DFT-r2SCAN run on Hf2Nb2Mn6GaAl (space group R3m), (10-14) surface finished: γ_surf = 2.26 J/m^2
DFT-r2SCAN run on Co2DyFe3 (space group P6/mmm, no. 191) (remark: 4f moments left out) finished: net spin moment = 1.80 μB/atom
r²SCAN+rVV10 run on Nb2O9Se2 (space group R32, no. 155), spin polarization neglected finished: average volume per atom = 14.3 Å3/atom
r²SCAN+rVV10 run on Se4W (space group C2/m, no. 12), spin polarization neglected finished: ΔHf = -0.28 eV per atom
r²SCAN+DMFT at 600 K with a fixed double counting run on Fe8NbSn4Ta2Ti (space group P4/mmm, no. 123), double counting: fixed, bands: r2scan, kelvin: 600 finished: proportion of states on the magnetic ions at the poorer edge of the DMFT band gap, defined as 0 if the gap is absent or set by a broad band = 0.00 %
DFT-r2SCAN run on half-Heusler YAuSn (space group F-43m) finished: average volume per atom = 25.0 Å3/atom [measured: YAuSn (P63mc): volume 22.87 Å³/atom (diffraction)]
r²SCAN+rVV10 run on S4SnZr (space group P2/m, no. 10) finished: ΔHf = -1.09 eV per atom
DFT-r2SCAN run on GeSc6 (space group P-31m, no. 162) finished: average volume per atom = 24.7 Å3/atom
DFT-r2SCAN run on CN2Ti (space group P2/c, no. 13) finished: average volume per atom = 10.1 Å3/atom
DFT-r2SCAN run on Ba4CoFeN4 (space group P2_1/m, no. 11) finished: net spin moment = 0.00 μB/atom
r²SCAN+rVV10 run on TiTaBi2 (space group Cmce) finished: ΔHf = -0.10 eV per atom
r²SCAN+rVV10 run on Bi2Mn2Pd (space group P3m1, no. 156) finished: density = 9.39 g cm⁻³, formation energy with respect to competing phases = 53 meV/atom, atomisation energy per atom = 3.48 eV per atom, Fermi-level density of states = 0.42 per eV per atom
DFT-r2SCAN run on CNi4Si7 (space group P-43m, no. 215) finished: net spin moment = 0.00 μB/atom
DFT-r2SCAN run on Al2Co2Mn2Si2Sr (space group P4mm, no. 99) finished: density = 5.12 g cm⁻³, formation energy with respect to competing phases = 112 meV/atom, atomisation energy per atom = 4.18 eV per atom, Fermi-level density of states = 0.37 per eV per atom
r²SCAN+rVV10 run on BiCr2Si (space group P4/nmm, no. 129) finished: density = 8.16 g cm⁻³, formation energy with respect to competing phases = 127 meV/atom, atomisation energy per atom = 3.75 eV per atom, Fermi-level density of states = 0.28 per eV per atom
DFT-r2SCAN run on CaTe5Ti2 (space group C2/m, no. 12) finished: density = 5.44 g cm⁻³, formation energy with respect to competing phases = 43 meV/atom, Fermi-level density of states = 0.37 per eV per atom